Simulation summary

With CHGNet 0.3.0 (machine-learned potential), we obtain for VPbO2 (space group R-3m, No. 166) (remark: without LO-TO splitting) an ω_max(Γ) of 486 cm-1.
Calculations on Cu2HgIn2Se3S2 (space group Cm, No. 8) with PET-OMAD-S (machine-learned potential) (remark: without LO-TO splitting) yield an ω_max(Γ) of 310 cm-1.
With MACE-MPA-0 (machine-learned potential), we obtain for Y2NBi (space group P4/nmm, No. 129) (remark: without LO-TO splitting) an ω_max(Γ) of 457 cm-1.
With PBEsol, we obtain for In2AlGaSe4 (space group P1, No. 1) (+1.6% biaxial strain parallel to (001)) (remark: without LO-TO splitting) an ω_max(Γ) of 365 cm-1.
Calculations on L21 NbRu2Al (uniaxial strain ε = -1.6% along [001]) with HSE06 (remark: without LO-TO splitting) yield an ω_max(Γ) of 326 cm-1.
Calculations on Cu3AsSe4 (space group P-43m, No. 215) (under 1 GPa) with PET-OMat-S (machine-learned potential) (remark: without LO-TO splitting) yield an ω_max(Γ) of 207 cm-1.
With MACE-MPA-0 (machine-learned potential), we obtain for AgNi5 (space group Pmmm, No. 47) (remark: without LO-TO splitting) an ω_max(Γ) of 253 cm-1.
Calculations on GeSi3C6 (space group Cm, No. 8) (under 10 GPa) with r²SCAN (remark: without LO-TO splitting) yield an ω_max(Γ) of 1104 cm-1.
Calculations on BaLuO6Br (space group P312, No. 149) (under 3 GPa) with r²SCAN (remark: without LO-TO splitting) yield an ω_max(Γ) of 652 cm-1.
Experimentally, TaP (I41md) has a highest zone-centre phonon of 411 cm⁻¹ (single crystal, Raman at room temperature). Calculations on TaP (space group Pnma, No. 62) with r²SCAN (remark: without LO-TO splitting) yield an ω_max(Γ) of 394 cm-1.
Calculations on ZrFeRhGa (space group F-43m, No. 216) with HSE06 (remark: without LO-TO splitting) yield an ω_max(Γ) of 252 cm-1.
Calculations on WNi2 (space group Immm) with SevenNet-0 (machine-learned potential) (remark: without LO-TO splitting) yield an ω_max(Γ) of 218 cm-1.
With HSE12s, we obtain for ZrIrLiAl (space group F-43m) (remark: without LO-TO splitting) an ω_max(Γ) of 433 cm-1.
Calculations on IrPS (space group P213, No. 198) (uniaxial strain ε = +2.4% along [001]) with r²SCAN (remark: without LO-TO splitting) yield an ω_max(Γ) of 468 cm-1.
With MACE-MPA-0 (machine-learned potential), we obtain for CsNaMoCl6 (space group P312) (-2.4% biaxial strain in the (0001) plane) (remark: without LO-TO splitting) an ω_max(Γ) of 308 cm-1.
Calculations on TeAsBr (space group P63mc) (on the lattice of TeAsCl) with r²SCAN+D3(BJ) (remark: without LO-TO splitting) yield an ω_max(Γ) of 251 cm-1.
With PET-OMat-S (machine-learned potential), we obtain for AgSn (space group P21/m, No. 11) (remark: without LO-TO splitting) an ω_max(Γ) of 141 cm-1.
Calculations on Ba2CrO4 (space group I4/mmm, No. 139) with SevenNet-l3i5 (machine-learned potential) (remark: without LO-TO splitting) yield an ω_max(Γ) of 454 cm-1.
With HSE06+D3(BJ), we obtain for O (space group P42/mnm, No. 136) (remark: without LO-TO splitting) an ω_max(Γ) of 1696 cm-1.
With BEEF-vdW, we obtain for MgHg3Te4 (space group Amm2) (on the lattice of CdHg3Te4) (remark: without LO-TO splitting) an ω_max(Γ) of 225 cm-1.
With HSE06, we obtain for RuIr5 (space group Cmmm, No. 65) (remark: without LO-TO splitting) an ω_max(Γ) of 231 cm-1.
Calculations on Sr2H4SeS3 (space group Cm) (-1% uniaxial strain along [001]) with HSE06+D3(BJ) (remark: without LO-TO splitting) yield an ω_max(Γ) of 2715 cm-1.
Calculations on GaB4As3PSb (space group P1, No. 1) (-2.4% uniaxial deformation along [100], cell otherwise fixed) with PBEsol (remark: without LO-TO splitting) yield an ω_max(Γ) of 722 cm-1.
Calculations on Ba2Cu2STeSe (space group Cm, No. 8) (-1% biaxial strain parallel to (001)) with PET-MAD-S 1.6 (machine-learned potential) (remark: without LO-TO splitting) yield an ω_max(Γ) of 269 cm-1.
With r²SCAN, we obtain for BaHfBi2 (space group R-3m, No. 166) (-2% biaxial strain parallel to (0001)) (remark: without LO-TO splitting) an ω_max(Γ) of 130 cm-1.
Calculations on RbGeH2 (space group C2, No. 5) with HSE06 (remark: without LO-TO splitting) yield an ω_max(Γ) of 1776 cm-1.
Calculations on BeMgSn2As4 (space group I-4, No. 82) with r²SCAN (remark: without LO-TO splitting) yield an ω_max(Γ) of 479 cm-1.
With HSE06, we obtain for PtS (space group R3m, No. 160) (remark: without LO-TO splitting) an ω_max(Γ) of 386 cm-1.
Calculations on MnCo (space group Pm-3m, No. 221) (+2.4% biaxial strain parallel to (110)) with PBEsol (remark: without LO-TO splitting) yield an ω_max(Γ) of 273 cm-1.
With HISS, we obtain for Cu3Au-type Mg3In (remark: without LO-TO splitting) an ω_max(Γ) of 241 cm-1.
Calculations on HgMg2S2Se (space group R3m, No. 160) with HSE06 (remark: without LO-TO splitting) yield an ω_max(Γ) of 341 cm-1.
With r²SCAN+D3(BJ), we obtain for Zr2Ta2CN (space group P2/m, No. 10) (remark: without LO-TO splitting) an ω_max(Γ) of 639 cm-1.